Compound & Space group & System & experiment & Theory & Remark & Result \\
\hline
trigonal TiNb$_{2}$CN$_{2}$ & P-3m1, no. 164 & (10-10) surface plane, film thickness 8.1 Å & - & PBE & - & surface formation energy 2.37 J m-2 \\
tetragonal MoCo & P4/mmm, no. 123 & (101) surface plane, film thickness 8.5 Å & - & PBEsol & - & surface formation energy 2.97 J m-2 \\
monoclinic HfSn$_{2}$N$_{4}$ & P2$_{1}$/m, no. 11 & - & - & PET-OMat-S (machine-learned potential) & - & cell volume per atom 16.8 Å3/atom \\
H2NiO2 & P-3m1 & sheet, 3 layers & - & LDA+U & - & maximum atom-resolved spin moment 1.690 Bohr magnetons \\
In2GaAlP4 & Cm & (010) surface, 6.0 Å film & - & PBEsol & - & ionization energy 5.41 eV \\
monoclinic MnCu$_{5}$ & P2/m, no. 10 & (001) surface plane, film thickness 12.7 Å & - & LDA (VWN) & - & theoretical E$_{g}$ 0.00 eV \\
Sn3S2Se4 & Cm & sheet, 1 layer & - & PBE+D3(BJ) & - & cleavage energy 0.35 J m-2 \\
half-Heusler ZrPdSn & - & - & volume = 21.05 Å³/atom (diffraction) & r2SCAN & - & cell volume per atom 21.4 Å3/atom \\
Co3NiSi8 & Pm-3m & As substituting for Si, 6.25% As & - & LDA & - & near-Fermi-level density of states (DOS, window half-width ≈ 0.4 eV) 0.243 states/eV per atom \\
hexagonal ordered In$_{0.5}$Ga$_{0.5}$Te & P6$_{3}$mc, no. 186 & freestanding sheet, 2 monolayers & - & PET-OMat-S+D3(BJ) (machine-learned potential) & - & cleavage energy 0.32 J m-2 \\
C54 TiSi2 & Fddd & (010) surface, 8.2 Å film & - & LDA & - & near-Fermi-level density of states (DOS, window half-width ≈ 0.2 eV) 0.545 states/eV per atom \\
tetragonal Fe (iron) & I4/mmm, no. 139 & neutral single vacancy (v$_{\mathrm{Fe}}$), periodic cell with 32 atoms & - & PBE & - & near-Fermi-level density of states (DOS, window half-width ≈ 0.4 eV) 1.295 states/eV per atom; spin polarisation of the electronic states near the Fermi level 0.02 %; net spin magnetisation per cell 2.547 Bohr magnetons; maximum atom-resolved spin moment 2.063 Bohr magnetons \\
rhombohedral NaBiS$_{2}$ (sodium bismuth sulfide) & R-3m, no. 166 & (11-20) surface plane, film thickness 4.0 Å & - & LDA & - & electron affinity 2.85 eV \\
trigonal MgZnSSe & P3m1, no. 156 & (11-20) surface plane, film thickness 8.1 Å & - & HSE06@PBE & - & electron affinity 3.27 eV \\
monoclinic TaWS$_{4}$ & Cm, no. 8 & neutral Ta interstitial (Ta$_{\mathrm{i}}$), 36-atom cell, chemical potentials of the pure elements & - & PET-OMAD-S (machine-learned potential) & doubtful: it includes the strain energy of another functional's geometry & E$_{f}$ -0.39 eV \\
tetragonal V$_{2}$FePd & P4/mmm, no. 123 & neutral vanadium antisite on the Fe site, 32-atom cell, chemical potentials of the pure elements & - & TPSS & doubtful: it includes the strain energy of another functional's geometry & E$_{f}$ 0.46 eV \\
MnBi2Te4 & R-3m & sheet, 2 layers & - & LDA & - & electron affinity 4.25 eV \\
hexagonal Mn$_{3}$Sn & P6$_{3}$/mmc, no. 194 & (0001) surface plane, film thickness 4.2 Å & - & PBEsol & - & WF 4.52 eV \\
γ-cuprous bromide & F-43m, no. 216 & (110) surface plane, film thickness 11.8 Å & bulk CuBr (zincblende, F-43m): band gap = 3.0 eV (direct, approximate) & revPBE+U & doubtful: the cells may differ in a second way, such as a distortion that only some of them made, so their differences needn't come from the stated change & theoretical E$_{g}$ 1.84 eV \\
cubic cesium lead trichloride & - & - & volume = 35.22 Å³/atom (diffraction) & PBE & - & cell volume per atom 37.6 Å3/atom \\
L10 FePt & P4/mmm & (110) surface, 5.7 Å film & - & PBEsol & - & net magnetization 1.72 μB/atom \\
rhombohedral InGaS$_{3}$ & R3c, no. 161 & (11-20) surface plane, film thickness 12.7 Å & - & optB88-vdW & - & electron affinity 5.43 eV \\
cubic MnCoAlSi & F-43m, no. 216 & - & - & PBE & doubtful & near-Fermi-level density of states (DOS, window half-width ≈ 0.4 eV) 0.695 states/eV per atom \\
orthorhombic Cd$_{2}$Zn$_{2}$Se$_{3}$Te & Pmm2, no. 25 & - & - & BLYP & - & theoretical largest spacing between adjacent energy levels near the Fermi level 0.418 eV; theoretical occupied-unoccupied gap 0.418 eV \\
rhombohedral ordered Ta$_{0.5}$Nb$_{0.5}$C & R-3m, no. 166 & (11-20) surface plane, film thickness 9.4 Å & - & MACE-MPA-0 (machine-learned potential) & - & surface formation energy 2.58 J m-2 \\
1T-PtSe2 & P-3m1 & Te substituting for Se, 1 in 18 & - & r2SCAN+SOC & doubtful: it includes the strain energy of another functional's geometry & ΔE$_{sub}$ 0.14 eV \\
trigonal BaCd$_{2}$Sb$_{2}$ & P-3m1, no. 164 & - & - & PET-MAD-S 1.6 (machine-learned potential) & - & formation energy from the elements -0.71 eV per atom \\
Na2LiSn & P63/mmc & - & - & PBE & without LO-TO splitting & ω$_{max}$(Γ) 286 1/cm \\
orthorhombic Ba$_{2}$Sn & Pnma, no. 62 & (010) surface plane, film thickness 11.1 Å & - & PBE+D3(BJ) & - & theoretical lowest direct bandgap 0.211 eV \\
orthorhombic Fe$_{2}$PtPd & Pmmm, no. 47 & - & - & PBE & doubtful: it includes the strain energy of another functional's geometry & formation energy from the elements -0.13 eV per atom \\
rhombohedral ordered KCl$_{0.5}$Br$_{0.5}$ & R-3m, no. 166 & (11-20) surface plane, film thickness 6.6 Å & - & LDA & - & electron affinity 1.87 eV \\
trigonal HfSeTe & P3m1, no. 156 & - & - & PBE+D3(BJ) & - & lattice parameter a 3.792 Å; cell length c 6.362 Å \\